Computed values

Calculations on a neutral S interstitial in Y6BS5 in C2/m (36-atom cell, from the pure elements) with SevenNet-0 (machine-learned potential) yield an E_form of 0.47 eV.
With PET-OMat-S (machine-learned potential), we obtain for Zr substituting for Sc (site 3 of 3) in YSc3Cu4 in P4/mmm (1 in 12) a ΔE_sub of 0.31 eV.
Calculations on Au substituting for Pt in BaMgPt2Zn in I-4m2 (1 in 10) with DFT-PBEsol yield a ΔE_sub of 0.26 eV.
With DFT-r2SCAN, we obtain for a (010) slab of Ni7Zn3 in C2/m (5.4 Å slab) (remark: doubtful) a vacuum work function of 4.80 eV.
With DFT-PBEsol, we obtain for a neutral Cu vacancy (V_Cu) in Al2Cu3Y in P6/mmm (periodic cell with 36 atoms) a density of states N(E) averaged over approximately EF ± 0.4 eV of 0.483 states/eV per atom.
Calculations on CrOs2S8W5 in P1 with DFT-r2SCAN yield a S-wave velocity of the polycrystalline material of 2.740 km/s and a Debye characteristic temperature from elastic data of 362.4 K.
Calculations on the (100) surface of AgCd2AlSe4 in I-42m (9.0 Å film) with r2SCAN+D3(BJ)-ATM (remark: doubtful: it includes the strain energy of another functional's geometry) yield a surface formation energy of 0.69 J/m2.
Calculations on Ag7Au2Ga2 in C2/m with DFT-HSE06 yield a calculated E_gap of 0.00 eV.
With PET-OMAD-S (machine-learned potential), we obtain for Ag2HgS4Si in I-42m a modulus of rigidity (Hill average) of 18.80 GPa, a Young's modulus (Voigt–Reuss–Hill average) of 51.47 GPa, a C11 of 80.70 GPa, a C12 of 56.01 GPa, a C13 of 57.80 GPa and a C33 of 83.24 GPa.
With r2SCAN+rVV10, we obtain for a Ga-on-Si substitution (Ga_Si) (site 2 of 3) in Ge8Si5Sn3 in I-4 (on 1 of 10 sublattice sites) a ΔE_sub of 0.05 eV.
Calculations on a Si-on-Sb substitution (Si_Sb) (site 3 of 3) in As2Ga6PSb3 in P1 (on 1 of 6 sublattice sites) with DFT-PBEsol yield a ΔE_sub of 0.45 eV.
With DFT-PBEsol, we obtain for a neutral C interstitial (C_i) in CHfSZr in P-3m1 (pure-element reservoirs, 32-atom supercell) an E_form of 3.18 eV.
Calculations on PtIn4Ga in P4/mmm with r2SCAN-L yield a density of states N(E) averaged over approximately EF ± 0.4 eV of 0.345 states/eV per atom.
Calculations on an Al-on-Ga substitution (Al_Ga) (site 3 of 3) in Ca2Ga4SiZn3 in C222 (on 1 of 12 sublattice sites) with PET-MAD-S 1.6 (machine-learned potential) yield a ΔE_sub of 0.31 eV.
Calculations on a (11-20) slab of GaMg4Pt2Si in P-6m2 (10.8 Å slab) with MACE-MPA-0 (machine-learned potential) yield a surface formation energy of 0.95 J/m2.
As measured, B2O3 (P3121) has a = 4.33, c = 8.32 Å (hexagonal). With DFT-r2SCAN, we obtain for alpha-B2O3 in P3121 a cell parameter a of 4.346 Å and a cell length c of 8.356 Å.
With DFT-PBEsol, we obtain for a Nb-on-Hf substitution (Nb_Hf) in Cu2Hf in I4/mmm (on 1 of 9 sublattice sites) a ΔE_sub of 0.89 eV.
In the lab, Fe0.3Ni0.7 (alloy, Fm-3m) shows a saturation moment per atom of 1.26 μB (magnetisation). With DFT-PBEsol, we obtain for Fe3Ni7 in C2/m a net magnetic moment μ of 1.25 Bohr magnetons per atom.
Calculations on neutral Co on the Fe site (Co_Fe) in Co2FeGa in P4/mmm (periodic cell with 32 atoms) with DFT-r2SCAN yield a density of states N(E) averaged over approximately EF ± 0.4 eV of 0.511 states/eV per atom, a spin polarization around the Fermi energy of -26.89 %, a net spin magnetic moment per cell of 41.47 μ_B and a maximum spin magnetic moment on a single atom of 3.015 μ_B.
Calculations on an In-on-Ti substitution (In_Ti) in Ba2O6TiZr in Fm-3m (on 1 of 4 sublattice sites) with DFT (LDA) yield a calculated energy gap between occupied and unoccupied states of 0.000 eV.
With DFT (LDA), we obtain for Al3Ge2Sc2 in C2/m a density of states N(E) averaged over approximately EF ± 0.2 eV of 0.328 states/eV per atom.
With r2SCAN+SOC, we obtain for a Nb-on-W substitution (Nb_W) (next to 6 V and 2 W) in V3W5 in Im-3m (on 1 of 20 sublattice sites) a density of states N(E) averaged over approximately EF ± 0.4 eV of 0.705 states/eV per atom.
With DFT-PBEsol, we obtain for a Zn-on-In substitution (Zn_In) in InSbSn in P3m1 (on 1 of 9 sublattice sites) a density of states N(E) averaged over approximately EF ± 0.4 eV of 0.464 states/eV per atom.
With DFT-HSE06, we obtain for a neutral O vacancy (site 3 of 4) in MgZrGe2O7 in C2 (33-atom cell, from the pure elements) an E_form of 3.09 eV.
Calculations on Co2Ni in I4/mmm with PET-OMat-S (machine-learned potential) (remark: without LO-TO splitting) yield a highest-frequency Γ mode without LO–TO splitting of 261 cm-1.
Calculations on C7Hf3Ti4 in R-3m with PET-MAD-S 1.6 (machine-learned potential) yield a modulus of rigidity (Hill average) of 178.3 GPa, a Young's modulus (Voigt–Reuss–Hill average) of 424.0 GPa, a C11 of 468.8 GPa, a C12 of 115.6 GPa, a C13 of 107.1 GPa and a C33 of 447.3 GPa.
With DFT-r2SCAN, we obtain for a sheet of YFBr2 in Immm (4 layers) a conduction band minimum below the vacuum level of 3.62 eV.
With BEEF-vdW, we obtain for a neutral Ti vacancy (site 3 of 4) in Ti3Te5 in P-1 (32-atom cell) a density of states N(E) averaged over approximately EF ± 0.4 eV of 0.706 states/eV per atom.
In experiments on InN (wurtzite, P63mc), the bulk modulus is 140 GPa (X-ray). With PET-MAD-S 1.6 (machine-learned potential), we obtain for InN (indium(III) nitride) in P42/mnm a bulk modulus B of 130 GPa.
With r2SCAN+SOC, we obtain for the neutral H interstitial (H_i) in Hf5N6Nb in P-6m2 (pure-element reservoirs, 48-atom supercell) (remark: doubtful: it includes the strain energy of another functional's geometry) an E_form of 0.27 eV.
With DFT-HSE06, we obtain for the (001) surface of RhAg2F8 in C2/m (8.7 Å film) (remark: doubtful: it includes the strain energy of another functional's geometry) a surface formation energy of 0.00 J/m2.
Calculations on InSb2Se2Te2 in P2/m with MS1 (remark: doubtful: it includes the strain energy of another functional's geometry) yield a formation enthalpy of -0.17 eV per atom.